CaZrO3 (space group I4/mcm) by r²SCAN => V/N 13.2 A^3/atom [experimental value: CaZrO3 (Pm-3m): volume 12.99 Å³/atom (diffraction)]
cubic double perovskite Ba$_2$BiTaO$_6$, at a pressure of 5 GPa by GGA-PBEsol => conduction-band effective mass 0.75 m0
Mo$_{10}$B$_4$AsP (space group I422), uniaxially strained by +2% along [100], zero transverse strain by r2SCAN+D3(BJ) => electronic DOS in a window of about ±0.4 eV centered on the Fermi energy 0.646 states/eV per atom, E$_{strain}$ 7.213 meV atom⁻¹, axial stress under uniaxial loading (tensile positive) 8.952 GPa
orthorhombic potassium niobate, at a pressure of 7.5 GPa by HSE => calculated band gap 3.29 eV
PtCuAl6 (space group P4/mmm), at 3 GPa by r²SCAN => electronic DOS in a window of about ±0.2 eV centered on the Fermi energy 0.337 states/eV per atom
CrVAl (space group I4mm) by TM => electronic DOS in a window of about ±0.2 eV centered on the Fermi energy 0.654 states/eV per atom, average electron speed at the Fermi level 2.747 10⁵ m/s
NaTiSe2 (space group C2/c) by PBEsol+SOC => maximum spin magnetic moment on a single atom 0.845 Bohr magnetons, largest single-atom μ$_{orb}$ (magnitude) 0.007 Bohr magnetons
Ti$_3$PtB$_4$ (space group Pmmm) by GGA-PBEsol => electronic DOS in a window of about ±0.2 eV centered on the Fermi energy 0.317 states/eV per atom
C$_2$H$_7$NS (space group Cc) by r2SCAN+rVV10+SOC => calculated minimum vertical band gap 3.988 eV
VTaCTe$_2$ (space group P3m1), using the VTaCSe$_2$ cell parameters by rVV10 => electronic DOS in a window of about ±0.2 eV centered on the Fermi energy 0.430 states/eV per atom
cesium hexabromoplatinate (Cs$_2$PtBr$_6$) (space group Fm-3m), using the Cs$_2$NpBr$_6$ cell parameters by GGA-PBEsol => ν$_H$ 0.194, longitudinal sound speed in the polycrystalline material 1.488 km/s, transverse acoustic velocity v$_T$ in polycrystalline form 0.917 km/s, Θ$_D$ (elastic) 90.55 K
CoNi$_2$Cu$_3$Al$_6$ (space group Pm), ε$_{biax}$ = +4.5% in the (001) plane by DFT-LDA => total magnetic moment per atom 0.00 Bohr magnetons per atom
Ru4Cu (space group I4/m) by r²SCAN => V/N 13.3 A^3/atom
Ru$_5$Ni$_3$ (space group Im-3m) by GGA-PBEsol => total magnetic moment per atom 0.09 Bohr magnetons per atom
Pd$_6$SbTe$_2$ (space group I4mm), at a pressure of 5 GPa by GGA-PBEsol => electronic DOS in a window of about ±0.2 eV centered on the Fermi energy 0.597 states/eV per atom
Sc$_3$RuIr$_2$Pb$_3$ (space group P-62m) by r²SCAN => V/N 19.4 A^3/atom